First-principles data

formula	symmetry	case	functional	remark	cell volume per atom [Å3/atom]	measured
orthorhombic Sc5Ga3N8	C222, orthorhombic	-	r²SCAN	-	10.8	-
tetragonal Nb12MoW3	I4/mmm, tetragonal	+1% equibiaxial strain in (001)	PBEsol	-	17.0	-
monoclinic MoCl4 (molybdenum tetrachloride)	C2/m, monoclinic	-	rev-vdW-DF2	-	22.6	-
rhombohedral Y2Al3BN6	R3, rhombohedral	-	r²SCAN	-	12.7	-
orthorhombic SnSSe	Pccm, orthorhombic	-	LDA	-	29.1	-
trigonal Sc2CdGeO5	P3m1, trigonal	-	r2SCAN+rVV10	-	12.8	-
orthorhombic PbMgSn2Se4	Cmmm, orthorhombic	-	MACE-MPA-0 (machine-learned potential)	-	26.6	-
C2H12N12O4	C2/c	at 3 GPa	r2SCAN+D3(BJ)	-	8.2	C2H12N12O4 (C2/c) at ambient pressure: volume 9.21 Å³/atom (173 K, diffraction)
orthorhombic Pt2NiZn	Pmmm, orthorhombic	(001)-layered antiferromagnetic order	PBEsol	-	13.4	-
hexagonal Mn5Ni	P-62m, hexagonal	-	MEAM (force field)	-	12.2	-
Bi2GeO5	Cmc21	-	PBEsol	-	14.4	volume 14.46 Å³/atom (diffraction)
CsRbNaYCl6	F-43m	-1.6% biaxial strain in the (001) plane	LDA	-	26.6	-
A15 Nb3Al	Pm-3n	at 1.5 GPa	MS1	-	17.1	-
Ru3AlCo3	R3m	-1.2% uniaxial strain along [0001]	SevenNet-0 (machine-learned potential)	not the ground state	12.6	-
Mg3MnO4	Pmmm	-1.6% biaxial strain in the (010) plane	PBEsol	-	9.5	-
tetragonal InAl4PSb4	I-4, tetragonal	P = 1 GPa	BLYP+D3	-	29.0	-